First-principles data

ScCoPdIn (F-43m); MACE-MPA-0 (machine-learned potential); heat of formation -0.49 eV/atom
Al2CLaMn2 (P4/mmm); r²SCAN (remark: doubtful: the run may have ended in a false, metastable or unconverged electronic or spin state); mean atomic volume 15.4 Å³/atom
TeAsI (P21/m); r2SCAN+D4+SOC; mean atomic volume 33.4 Å³/atom
BiRbS2 (R3m); DD-r2SCANH; theoretical band gap 2.27 eV; vs experimental value: BiRbS2 (R-3m): band gap = 1.36 eV (300 K, thermal gap)
S5SeZn6 (P3m1); GGA-PBEsol; mean atomic volume 19.7 Å³/atom
BiLiRb2 (Cmcm); HSE; softest optical mode frequency at q = 0 (negative if unstable) 38.92 cm⁻¹
B2Co2La (I4/mmm), (001) plane strained biaxially by -2%; LDA; N(E) within ~0.2 eV of E_F 0.452 states/eV per atom; elastic strain energy 11.08 meV per atom; direction-averaged in-plane stress σ_ip (positive for tension) -6.941 GPa
CuAu-ordered AlCuSe2; HSEsol+SOC; theoretical direct gap E_g,dir 1.976 eV; vs experimental value: AlCuSe2 (I-42d): band gap = 2.6 eV
MgPb2S4Sn (P2/m), uniaxial [100] strain of -1.2%; PET-OMat-S (machine-learned potential) (remark: without LO-TO splitting); highest phonon wavenumber at q = 0 (without LO–TO splitting) 235 cm⁻¹
CuCd2InSe4 (Cm), +2% biaxial strain in the (010) plane; r²SCAN; softest optical mode frequency at q = 0 (negative if unstable) 38.49 cm⁻¹
AuHfInZn (F-43m); r2SCAN+rVV10; mean atomic volume 18.4 Å³/atom
ordered Ga0.4Sc0.6N (R3m); HSE; theoretical direct gap E_g,dir 3.343 eV
InPd (P63/mmc), keeping the AuIn lattice; r²SCAN (remark: without LO-TO splitting); highest phonon wavenumber at q = 0 (without LO–TO splitting) 164 cm⁻¹
ordered Sn3.5Si2.5C (R3m); optPBE-vdW; N(E) within ~0.4 eV of E_F 0.319 states/eV per atom
AgGeSn (F-43m); HSE; N(E) within ~0.2 eV of E_F 0.517 states/eV per atom
BaAuSn (P63/mmc), +1.5% biaxial strain in the (11-20) plane; HSEsol; N(E) within ~0.2 eV of E_F 0.766 states/eV per atom; elastic strain energy 1.278 meV per atom; direction-averaged in-plane stress σ_ip (positive for tension) 0.531 GPa